Computed values

With r2SCAN, we obtain for TlPbCr3Se6 in C2 a formation energy of -0.73 eV/atom. With r2SCAN+rVV10, we obtain for HgO in P42/ncm a formation energy of -0.40 eV/atom. Experiment gives HgO (Pnma) a formation enthalpy of -21.6 kcal/mol, or -0.468 eV/atom (291 K). Calculations on N₂NdPm in R3̄m, #166 with r2SCAN+rVV10 yield a formation energy of -1.71 eV/atom. With HSE06, we obtain for bismuth tungstate in P2/c, #13 a formation energy of -1.61 eV/atom. When Bi2WO6 (Pca21) is measured, the formation enthalpy is -1441 kJ/mol (oxide-melt solution calorimetry). With PBE, we obtain for GdHg in Pm3̄m, #221 a formation energy of -0.52 eV/atom. With r2SCAN+rVV10, we obtain for Ca(HSO4)2·2H2O in P-1 a formation energy of -1.55 eV/atom. With r2SCAN, we obtain for Tl3MoCl5 in C2 a formation energy of -1.13 eV/atom. With r2SCAN, we obtain for N₂NiTi in I4₁/amd, #141 a formation energy of -0.92 eV/atom. Calculations on Ag2BaSnSe4 in I222 with r2SCAN+rVV10 yield a formation energy of -0.86 eV/atom. Calculations on CrGe₂LiO₆ in C2/c, #15 with r2SCAN yield a formation energy of -2.06 eV/atom. With HSEsol, we obtain for Cl₄I₂W in P1̄, #2 a formation energy of -0.60 eV/atom. With r2SCAN, we obtain for BaGe in Cmcm a formation energy of -0.72 eV/atom. With r2SCAN, we obtain for BiSc₃Te₃ in P2₁/m, #11 a formation energy of -1.24 eV/atom. With r2SCAN+rVV10, we obtain for HgI₆Pt₂ in C2/c, #15 a formation energy of -0.18 eV/atom. With r2SCAN+rVV10, we obtain for germane in I4₁/amd, #141 a formation energy of 0.38 eV/atom. Calculations on cubic cesium strontium chloride with PBE0 yield a formation energy of -2.47 eV/atom.